Computed values

When InGa3AlSb5 (indium gallium aluminum antimonide) (R3m, rhombohedral) ((0001) in-plane biaxial strain of -2%) is calculated with GAM, the lowest optical phonon at the zone centre (negative if imaginary) is 30.97 cm⁻¹. We ran DFT-HSE06 on Mn2FeGa intermetallic (P4/mmm, tetragonal) (remark: doubtful: it relaxed to a cell whose proportions differ from the given one's by over 8%) and found that its lowest optical phonon at the zone centre (negative if imaginary) is 155.3 cm⁻¹. When Ba2LaBiO6 (C2/m) is calculated with PET-OMAD-S+D3(BJ) (machine-learned potential), the lowest optical phonon at the zone centre (negative if imaginary) is 56.28 cm⁻¹. When Ag2SSc2SeTe2 (P1, triclinic) (at the lattice parameters of Ag2In2SeSTe2) is calculated with DFT-HSE06, the lowest optical phonon at the zone centre (negative if imaginary) is 30.29 cm⁻¹. We ran DFT-HSE06 on Ag2Al intermetallic (C2/m, monoclinic) and found that its lowest optical phonon at the zone centre (negative if imaginary) is 57.91 cm⁻¹. We ran DFT (LDA) on SnSiO3 (R-3) (remark: doubtful: it relaxed to a cell whose proportions differ from the given one's by over 8%) and found that its lowest optical phonon at the zone centre (negative if imaginary) is 121.7 cm⁻¹. When Ni2CuAl3 intermetallic (Cmmm, orthorhombic) (at 10 GPa) is calculated with DFT-PBEsol, the lowest optical phonon at the zone centre (negative if imaginary) is 90.22 cm⁻¹. We ran DFT (LDA) on Hg4SSeTe2 (P3m1, trigonal) and found that its lowest optical phonon at the zone centre (negative if imaginary) is 16.42 cm⁻¹. We ran PET-OMat-S (machine-learned potential) on CrIr3 intermetallic (Pm-3m, cubic) (+1.5% biaxial strain in (110), no Poisson relaxation) and found that its lowest optical phonon at the zone centre (negative if imaginary) is 93.51 cm⁻¹. We ran DFT-HSE06 on Hf5Si (hafnium silicide) (R32, rhombohedral) (at the lattice parameters of Ti5Si) and found that its lowest optical phonon at the zone centre (negative if imaginary) is 91.36 cm⁻¹. When Ce2N2Se (P-3m1, trigonal) is calculated with DFT-HSE06, the lowest optical phonon at the zone centre (negative if imaginary) is 118.6 cm⁻¹. We ran MACE-MPA-0 (machine-learned potential) on IK2O6Y (Fm-3m, cubic) and found that its lowest optical phonon at the zone centre (negative if imaginary) is 91.97 cm⁻¹. We ran rVV10 on VCdBr4 (vanadium cadmium bromide) (C2/m, monoclinic) and found that its lowest optical phonon at the zone centre (negative if imaginary) is 57.44 cm⁻¹. When Zr6AlC (zirconium aluminum carbide) (R-3, rhombohedral) is calculated with DFT-PBEsol, the lowest optical phonon at the zone centre (negative if imaginary) is 79.81 cm⁻¹. We ran DFT-r2SCAN on HgCu4 intermetallic (I4/m, tetragonal) and found that its lowest optical phonon at the zone centre (negative if imaginary) is 103.5 cm⁻¹. We ran PET-MAD-S 1.6 (machine-learned potential) on CaMgZnAl intermetallic (F-43m, cubic) (at 3 GPa) and found that its lowest optical phonon at the zone centre (negative if imaginary) is 114.1 cm⁻¹. When TeO2 (Fdd2) is calculated with DFT-r2SCAN, the lowest optical phonon at the zone centre (negative if imaginary) is 143.8 cm⁻¹, the mean lattice thermal conductivity at 300 K is 7.257 W/(m K) and the mean lattice thermal conductivity at 300 K with a single isotope of each element is 7.320 W/(m K). Experiment gives TeO2 (paratellurite, P41212) a thermal conductivity of 3 W/(m K) (single crystal). We ran r2SCAN+rVV10 on PtS2Se2Zr (C2/m, monoclinic) and found that its lowest optical phonon at the zone centre (negative if imaginary) is -100.1 cm⁻¹. When ScHfZnIn (P4mm) is calculated with PET-OMat-S (machine-learned potential), the lowest optical phonon at the zone centre (negative if imaginary) is 93.77 cm⁻¹. We ran DFT-PBEsol on tetragonal Pt2Si (uniaxial strain ε = -1% along [001]) and found that its lowest optical phonon at the zone centre (negative if imaginary) is 143.0 cm⁻¹, its resistivity from phonons at 300 K (in the basal plane) is 4.816 μΩ cm, its resistivity from phonons at 300 K (along c) is 3.531 μΩ cm, its electron-phonon coupling constant λ is 0.273 and its electrons' mean free path at 300 K is 36.02 nm. In experiments on Pt2Si (I4/mmm), the resistivity is 35.2 μΩ cm (film, 295 K, four-point probe). We ran DFT-PBEsol on NaBeAs (sodium beryllium arsenide) (P6_3/mmc, hexagonal) and found that its lowest optical phonon at the zone centre (negative if imaginary) is 66.60 cm⁻¹, its mean lattice thermal conductivity at 300 K is 10.40 W/(m K), its lattice thermal conductivity across the c axis at 300 K is 14.35 W/(m K), its lattice thermal conductivity along the c axis at 300 K is 2.491 W/(m K) and its mean lattice thermal conductivity at 300 K with a single isotope of each element is 10.40 W/(m K). When BHf2Te (R-3m, rhombohedral) is calculated with DFT-PBEsol, the lowest optical phonon at the zone centre (negative if imaginary) is 115.8 cm⁻¹, the resistivity from phonons at 300 K (in the basal plane) is 18.91 μΩ cm, the resistivity from phonons at 300 K (along c) is 130.4 μΩ cm, the electron-phonon coupling constant λ is 0.395 and the electrons' mean free path at 300 K is 6.517 nm. When alpha-SSn (Pnma, orthorhombic) ((100) in-plane biaxial strain of +2%) is calculated with DFT-PBEsol (remark: doubtful: it relaxed to a cell whose proportions differ from the given one's by over 8%), the lowest optical phonon at the zone centre (negative if imaginary) is 41.27 cm⁻¹, the mean lattice thermal conductivity at 300 K is 1.810 W/(m K) and the mean lattice thermal conductivity at 300 K with a single isotope of each element is 1.838 W/(m K). As measured, unstrained SSn (Pnma) has a thermal conductivity of 1.23 W/(m K) (polycrystal, 295 K, less the electrons' part, laser flash). We ran SOGGA on WC-type NNb (P-6m2, hexagonal) and found that its lowest optical phonon at the zone centre (negative if imaginary) is 532.6 cm⁻¹.